Simulation summary

When the (010) surface of RhSbO4 in P21/c (6.9 Å film) is calculated with BLYP, the VBM depth below vacuum is 5.8 eV.

We ran HSEsol+SOC on the (010) facet of monoclinic Ag2GeTe3 in Cc, #9 (13.3 Å thin film) and found that its calculated minimum direct band gap is 0.760 eV.

When Cd substituting for Ga (next to 1 As and 3 P) in Ga3P2As in P63mc (1 in 24) is calculated with LDA (remark: doubtful), the net spin magnetization integrated over the cell is 0.000 μ_B and the largest on-site spin moment is 0.000 μ_B.

When tin incorporated on the antimony sublattice (site 4 of 4) in monoclinic In5GaAs2Sb4 in Pm, #6 (on 1 of 8 sublattice sites) is calculated with r2SCAN, the ΔE_sub is 0.2 eV.

When BaRhPdSb2 in P4/nmm is calculated with PET-MAD-S 1.6 (machine-learned potential), the cell volume per atom is 24 Å³ per atom.

When monoclinic SrPtPd2As in C2/m, #12 is calculated with r2SCAN, the density of electronic states g(E) within roughly 0.4 eV on either side of the Fermi level is 0.441 states/eV per atom.

We ran r2SCAN on the (101) facet of tetragonal Nb2Cu in I4/mcm, #140 (9.5 Å thin film) and found that its surface energy is 2.4 J/m².

We ran PBEsol on tetragonal Co2PtPd in P4/mmm, #123 and found that its bulk modulus is 232 GPa.

We ran PBEsol on orthorhombic CsKMoOF5 in Imm2, #44 and found that its conduction-band effective mass is 5.78 m_0.

When a neutral antimony vacancy (site 6 of 6) in monoclinic Ga5AlSb6 in Pm, #6 (supercell size: 24 atoms) is calculated with HSE06, the calculated electronic gap between occupied and empty levels is 0.000 eV.

We ran PBEsol on the (010) facet of orthorhombic Au4CuGa in Cmmm, #65 (5.4 Å thin film) and found that its work function φ is 4.8 eV.

When P substituting for S in TiS in P-6m2 (1 in 27) is calculated with HSE12, the density of electronic states g(E) within roughly 0.4 eV on either side of the Fermi level is 0.120 states/eV per atom.

When SnSiO4 in Pmmm is calculated with revTPSS, the harmonic average of the effective mass of holes over crystal directions is 1.653 m_0.

We ran r2SCAN+SOC on Rh substituting for Pt in PtCu3 in Pm-3m (1 in 8) and found that its density of electronic states g(E) within roughly 0.4 eV on either side of the Fermi level is 0.539 states/eV per atom.

When a neutral hydrogen vacancy (site 2 of 2) in monoclinic BaH4O2Br2 in C2/c, #15 (supercell size: 36 atoms) is calculated with PBEsol, the calculated widest band gap in the vicinity of the Fermi level is 3.431 eV and the calculated electronic gap between occupied and empty levels is 0.950 eV.

When the (100) facet of tetragonal LaPd5Al2 in I4/mmm, #139 (6.2 Å thin film) is calculated with r2SCAN, the nearest-neighbor distance averaged over all atoms is 2.615 Å, the slab thickness d between the centres of the outermost atoms is 4.431 Å and the minimum interatomic distance is 2.463 Å.

We ran LDA on trigonal Pd2TlSe3 in P-3m1, #164 and found that its calculated electronic gap between occupied and empty levels is 0.000 eV.

We ran PBEsol on trigonal IrCo4Pt in P-3m1, #164 and found that its bulk modulus is 258 GPa.

We ran rVV10 on Bi substituting for Ta in Ta2WVS8 in P-6m2 (1 in 6) (remark: doubtful) and found that its net spin magnetization integrated over the cell is 3.699 μ_B.

When zinc incorporated on the aluminum sublattice in orthorhombic ordered In0.25Ga0.5Al0.25As in Amm2, #38 (on 1 of 4 sublattice sites) is calculated with PBEsol, the ΔE_sub is 0.9 eV.

When phosphorus incorporated on the arsenic sublattice in orthorhombic Sr2CaNAs in Imma, #74 (on 1 of 8 sublattice sites) is calculated with LDA, the ΔE_sub is 0.3 eV.

When a (010) slab of Mg2Zn3Al2 (slab thickness of about 10 Å, indexed in the ordered cell, Mg atoms nearest the surface replaced with Cd) is calculated with HSE06, the work function φ is 4.4 eV.

We ran r2SCAN on La4NiPdN4 in Cmmm and found that its density of electronic states g(E) within roughly 0.4 eV on either side of the Fermi level is 0.287 states/eV per atom, its VRH shear modulus G is 53.77 GPa, its VRH Young's modulus is 140.1 GPa, its formation energy referenced to the I4/mmm phases of La2NiN2 and La2PdN2 is 11.36 meV/atom, its Hill-averaged Poisson ratio is 0.303 and its polycrystalline longitudinal sound velocity is 5.073 km/s.

We ran HSE06 on molybdenum incorporated on the niobium sublattice in rhombohedral LiSc2NbO6 in R3, #146 (on 1 of 4 sublattice sites) (remark: doubtful: differences from other cells or methods may come from unequal k-meshes, smearings or other settings) and found that its largest on-site spin moment is 0.541 μ_B.

When monoclinic In6Ga6PN9As2 in Pm, #6 (close dopant pair) is calculated with r2SCAN, the shortest P···P pair distance d_min is 3.539 Å.

When magnesium incorporated on the zinc sublattice in monoclinic BaSr2Zn in C2/m, #12 (on 1 of 8 sublattice sites) is calculated with PET-OMat-S (machine-learned potential), the ΔE_sub is 0.4 eV.

When magnesium incorporated on the aluminum sublattice (site 1 of 2) in monoclinic Ga3Al2N4P in Cm, #8 (on 1 of 6 sublattice sites) is calculated with MACE-MPA-0+D3(BJ) (machine-learned potential), the ΔE_sub is 0.8 eV.

When Mg substituting for Li (site 3 of 3) in Li3TaO4 in P2/c (1 in 12) is calculated with HSE06, the calculated widest band gap in the vicinity of the Fermi level is 4.878 eV, the calculated electronic gap between occupied and empty levels is 0.167 eV, the net spin magnetization integrated over the cell is 1 μ_B and the largest on-site spin moment is 0.296 μ_B. When undoped Li3TaO4 (alloy, Fm-3m) is measured, the band gap is 4.65 eV.

When Zr4Cr2Ti5Mn in Amm2 is calculated with PBEsol, the density of electronic states g(E) within roughly 0.4 eV on either side of the Fermi level is 1.420 states/eV per atom, the VRH shear modulus G is 17.25 GPa, the VRH Young's modulus is 49.54 GPa, the Γ-point frequency of the computational cell's topmost phonon branch is 301.2 cm-1, the formation energy referenced to the P63/mmc phases of Zr2CrMn3 and Zr2CrTi3 is -2.703 meV/atom and the Hill-averaged Poisson ratio is 0.436.

When tetragonal Fe4IrAl5 in P4/mmm, #123 is calculated with HSE06, the calculated bandgap is 0.0 eV.

When K substituting for Ba in Ba2IrCuO6 in I4/m (1 in 6) is calculated with PBEsol (remark: not the ground state; doubtful), the density of electronic states g(E) within roughly 0.4 eV on either side of the Fermi level is 0.657 states/eV per atom, the electron spin polarization in an energy window around EF is 6.42 %, the net spin magnetization integrated over the cell is 1.95 μ_B and the largest on-site spin moment is 0.686 μ_B.

We ran WC on the (010) surface of RhGeO4 in Cmmm (12.6 Å film) and found that its density of electronic states g(E) within roughly 0.2 eV on either side of the Fermi level is 0.499 states/eV per atom.